First-principles data

- B20 RuGe (P213, cubic), (111) in-plane biaxial strain of +2%: PBE V/N 15 A^3/atom
- B20 cobalt monosilicide, (001) in-plane biaxial strain of -1%: GFN1-xTB (tight binding) V/N 11 A^3/atom
- Zn3PBi (Pmm2, orthorhombic): PBEsol V/N 22 A^3/atom
- ThCu2 (P6/mmm, hexagonal): r2SCAN+rVV10 V/N 19 A^3/atom [measured: volume = 19.29 Å³/atom (diffraction)]
- ZrTiTa2Si4 (Pmm2, orthorhombic): PET-OMat-S (machine-learned potential) V/N 16 A^3/atom
- CoAgAl2 (P4/mmm, tetragonal): PBEsol V/N 14 A^3/atom
- rock-salt zirconium nitride: BLYP V/N 13 A^3/atom [measured: volume = 11.99 Å³/atom (diffraction)]
- CdZn2O3 (Imm2), -1.5% biaxial strain in the (001) plane: PET-MAD-S 1.6 (machine-learned potential) V/N 13 A^3/atom
- Co4GeTi (P-6m2): PBE V/N 12 A^3/atom
- MnSe (manganese selenide) (R-3m, rhombohedral), (0001) in-plane biaxial strain of -1.5%: PBEsol V/N 18 A^3/atom [measured: unstrained MnSe (P63mc): volume = 24.70 Å³/atom (diffraction)]
- Ge3Si3N8 (Pm, monoclinic), (100) in-plane biaxial strain of +1.5%: PBE V/N 12 A^3/atom
- C15 LaNi2: PBE V/N 17 A^3/atom [measured: volume = 16.56 Å³/atom (diffraction)]
- TaNbN2 (P3m1, trigonal): PET-OMat-S (machine-learned potential) V/N 13 A^3/atom
- HfTa2Nb2N5 (R-3m, rhombohedral): vdW-DF-cx V/N 11 A^3/atom
- In2AlN3 (Cmc21, orthorhombic): SevenNet-0 (machine-learned potential) V/N 14 A^3/atom
- La2O3 (lanthanum oxide) (Pbcn, orthorhombic): PBEsol V/N 17 A^3/atom [measured: La2O3 (Ia-3): volume = 18.62 Å³/atom (diffraction)]
- ZrP2S6 (Fdd2, orthorhombic), (100) in-plane biaxial strain of +1.2%: PET-MAD-S 1.6 (machine-learned potential) V/N 28 A^3/atom
- MgGeO3 (magnesium metagermanate) (P4mm, tetragonal): PBE+D3(BJ) V/N 11 A^3/atom [measured: MgGeO3 (C2/c): volume = 10.88 Å³/atom (293 K, diffraction)]
- cubic PbTiO3 (Pm-3m), started as Pmmm: r2SCAN V/N 12 A^3/atom [measured: PbTiO3 (P4mm): volume = 12.68 Å³/atom (298 K, diffraction)]
- TaNbC2 (P-6): PBEsol V/N 12 A^3/atom
- In2PAs (R3m, rhombohedral): PBEsol V/N 27 A^3/atom
- TaSi3C3Sn (Pmm2): PET-OMAD-S (machine-learned potential) V/N 14 A^3/atom
- TiTaNb2N4 (P4/mmm, tetragonal): PBEsol V/N 10 A^3/atom
- Ti2Sn3S10 (C2/m, monoclinic), +1.5% uniaxial deformation along [010]: rev-vdW-DF2 V/N 22 A^3/atom